At the DFT (PBEsol) level, WPd₆Ga (P4/mmm) (+1% (100) biaxial strain) shows a V/N of 14.6 Å³/atom.
According to DFT (PBEsol), ZnIn₂SnP₄ (Amm2) has a V/N of 23.8 Å³/atom.
At the r2SCAN meta-GGA level, Ba2FePbO6 (Fm-3m) (remark: not the ground state) shows a V/N of 13.9 Å³/atom.
According to PET-OMat-S (machine-learned potential), PdPt₄Ni₃ (I4/mmm) (+0.5% (110) biaxial strain) has a V/N of 13.9 Å³/atom.
According to r2SCAN+D3(BJ), Zr₂TaTe₆ (C2/m) has a V/N of 29.4 Å³/atom.
According to HSE06 hybrid DFT, Fe6PtNi2 (P-3m1) has a V/N of 12.8 Å³/atom.
At the r2SCAN meta-GGA level, LuCoAl₂ (Cmcm) shows a V/N of 16.7 Å³/atom.
According to DFT (PBEsol), Fe₅CoPd₂Ni₂ (P4/mmm) (+2% (001) biaxial strain) has a V/N of 11.9 Å³/atom.
According to DFT (PBEsol), Sr₂Ag₂MnO₂Se₂ (I4/mmm) has a V/N of 17.7 Å³/atom.
According to SevenNet-0+D3(BJ) (machine-learned potential), ScInGaAlS₆ (R3) has a V/N of 19.3 Å³/atom.
At the HSE06 hybrid DFT level, Na₂SrBe₂F₈ (R3̄m) shows a V/N of 11.7 Å³/atom.
At the r2SCAN meta-GGA level, RhSiS (P2₁/c) shows a V/N of 15.6 Å³/atom.
According to HSE06 hybrid DFT, iron(III) sulfide (C2/m) (remark: doubtful: the cell isn't fully relaxed) has a V/N of 16.8 Å³/atom.
At the MACE-MPA-0 (machine-learned potential) level, Cs₂CuAuCl₆ (I4/mmm) shows a V/N of 30.5 Å³/atom.
At the r2SCAN meta-GGA level, Ir₇Sn (Fm3̄m) shows a V/N of 14.8 Å³/atom.
At the r2SCAN meta-GGA level, Cu₂CdGeTe₄ (I4̄2m) shows a V/N of 28.7 Å³/atom.
According to EAM (force field), Pt₂AgCu₂ (I4mm) has a V/N of 14.0 Å³/atom.
According to r2SCAN meta-GGA, TaNbRu₂Cu₄ (Pmm2) (under uniaxial strain of +2% in the [001] direction) has a V/N of 13.7 Å³/atom.
At the r2SCAN meta-GGA level, MnFe₂Pt₂Co₅ (P4/mmm) shows a V/N of 12.3 Å³/atom.
At the rev-vdW-DF2 level, Sb4Se2S3 (C2/c) shows a V/N of 29.6 Å³/atom.
At the PET-OMat-S (machine-learned potential) level, AgCuZnSnSe4 (C2) (C2 order) shows a V/N of 25.5 Å³/atom.
At the HSE06 hybrid DFT level, Y₅N (R3̄m) shows a V/N of 26.9 Å³/atom.
At the r2SCAN meta-GGA level, In₂NP (R3m) shows a V/N of 20.4 Å³/atom.
At the r2SCAN+rVV10 level, tin ditelluride (Pa3̄) (initially orthorhombic Pbca) shows a V/N of 35.7 Å³/atom.
When BaMgF4 (Cmc21) is measured, the volume is 14.47 Å³/atom (150 K, diffraction). At the HSE06 hybrid DFT level, barium magnesium fluoride (Cmcm) shows a V/N of 14.5 Å³/atom.
At the DFT-LDA level, Co₄Al₃Si (P4/mmm) shows a V/N of 10.7 Å³/atom.
At the GAM level, Nb₄InSnC₂ (P6̄m2) shows a V/N of 15.6 Å³/atom.
At the DFT (PBEsol) level, Al₂SnSe (I4̄2d) shows a V/N of 26.7 Å³/atom.
At the Stillinger-Weber (force field) level, CdHg₂S₂Se (Cmc2₁) shows a V/N of 26.0 Å³/atom.
According to PET-OMAD-S (machine-learned potential), Mg₆TiO₈ (Fm3̄m) (under uniaxial strain of -1% in the [001] direction) has a V/N of 10.0 Å³/atom.
At the r2SCAN meta-GGA level, Cu₇PtAu (Imm2) (+2.4% (100) biaxial strain) shows a V/N of 13.0 Å³/atom.
At the HSE06 hybrid DFT level, ordered In₀.₅Al₀.₅S (Cm) shows a V/N of 25.8 Å³/atom.